{"formula": "tetragonal K₃MoO₅", "sg": "I4/m", "xc": "DFT-r2SCAN", "electronic permittivity by r2SCAN": 2.49}
{"formula": "cubic Sr₂YBiO₆", "sg": "Pn3̄", "xc": "DFT-r2SCAN", "electronic permittivity by r2SCAN": 4.11}
{"formula": "Y2O3", "sg": "R3", "xc": "DFT-r2SCAN", "electronic permittivity by r2SCAN": 3.40, "experimental value": "Y2O3 (Ia-3): electronic permittivity = 3.7 (from n squared)"}
{"formula": "orthorhombic NbO₂I", "sg": "Pnma", "xc": "DFT-r2SCAN", "electronic permittivity by r2SCAN": 6.14}
{"formula": "orthorhombic Mg₂NbN₃", "sg": "Cmcm", "xc": "DFT-r2SCAN", "electronic permittivity by r2SCAN": 8.99}
{"formula": "cubic beryllium oxide", "sg": "Pa3̄", "xc": "DFT-r2SCAN", "electronic permittivity by r2SCAN": 3.24, "experimental value": "BeO (wurtzite, P63mc): electronic permittivity = 3"}
{"formula": "monoclinic LuZrO₃F", "sg": "P2₁", "xc": "DFT-r2SCAN", "electronic permittivity by r2SCAN": 4.08}
{"formula": "hexagonal aluminum phosphate", "sg": "P6̄m2", "xc": "DFT-r2SCAN", "electronic permittivity by r2SCAN": 2.58, "experimental value": "AlPO4 (P3221): electronic permittivity = 2.35 (along c, optical value quoted from Weber's handbook)"}
{"formula": "tetragonal bismuth oxyfluoride", "sg": "I4̄", "xc": "DFT-r2SCAN", "electronic permittivity by r2SCAN": 3.74}
{"formula": "Ca2SiO4", "sg": "P4/mmm", "xc": "DFT-r2SCAN", "electronic permittivity by r2SCAN": 3.52}
{"formula": "triclinic Sb₂Si₃S₆", "sg": "P1̄", "xc": "DFT-r2SCAN", "electronic permittivity by r2SCAN": 5.53}
{"formula": "tetragonal barium disulfide", "sg": "I4/mcm", "xc": "DFT-r2SCAN", "electronic permittivity by r2SCAN": 5.03}
{"formula": "LiWSbO6", "sg": "Pbcn", "xc": "DFT-r2SCAN", "electronic permittivity by r2SCAN": 3.88}
{"formula": "orthorhombic BaTm₂O₄", "sg": "Pnma", "xc": "DFT-r2SCAN", "electronic permittivity by r2SCAN": 3.99}
{"formula": "orthorhombic Ba₂Sr₃(BO₃)₃Cl", "sg": "C222₁", "xc": "DFT-r2SCAN", "electronic permittivity by r2SCAN": 3.01}
{"formula": "zinc-blende CdTe", "sg": "F-43m", "xc": "DFT-r2SCAN", "electronic permittivity by r2SCAN": 7.49, "experimental value": "electronic permittivity = 7.18 (zincblende)"}